Computed values

Br1 Cl2 Cs3 [Immm, orthorhombic] (ε_[100] = -3.6%, uniaxial) was studied in r²SCAN, where its CBM effective mass equals 0.39 m_e. Within PBE, O8 Ti3 W1 [C2/m, monoclinic] (+2.25% biaxial strain in (010), no Poisson relaxation) is found to have an average DOS within approximately ±0.4 eV of the Fermi level of 0.484 states/eV per atom, a spin polarization near the Fermi level of 27.72 %, a maximum local spin moment of 0.392 μB, a strain energy per atom of 14.13 meV/atom and a mean in-plane stress (negative in compression) of 9.070 GPa. Hf1 W1 [Pm-3m, cubic] (+2.4% biaxial strain parallel to (110)) was studied in PBEsol, where its cell volume per atom equals 18.2 Å³ per atom. Within PET-OMat-S (machine-learned potential), A15 Mo3Os [Pm-3n] (-1.2% biaxial strain in the (001) plane) (remark: without LO-TO splitting) is found to have a highest-frequency Γ mode without LO–TO splitting of 287 cm-1. S1 Se1 Zr1 [P3m1, trigonal] was studied in HSEsol, where its calculated bandgap equals 1.05 eV. In experiments on S1 Se1 Zr1 (alloy, P-3m1), the band gap is 1.32 eV (optical absorption). Cd2Ta2O7 [Fd-3m] (+4.5% biaxial strain in the (110) plane) was studied in PBEsol, where its CBM effective mass equals 0.29 m_e. Within PBEsol, zinc-blende CdTe [F-43m] is found to have a density of 5.798 g/cm3, an average nearest-neighbour interatomic distance of 2.816 Å, a length of lattice vector a of 6.503 Å and a mean Cd-site bond distance (CN = 4) of 2.816 Å. When it is measured, the density is 5.86 g/cm³ (300 K) and a = 6.477 Å. Within PBEsol, ordered In₀.₅Ga₀.₅As₀.₅P₀.₅ [Cm, monoclinic] (-2% biaxial strain parallel to (010)) (remark: doubtful: the gap is so narrow that the bands may be inverted) is found to have a hole conductivity effective mass (directional harmonic mean) of 0.089 m_e.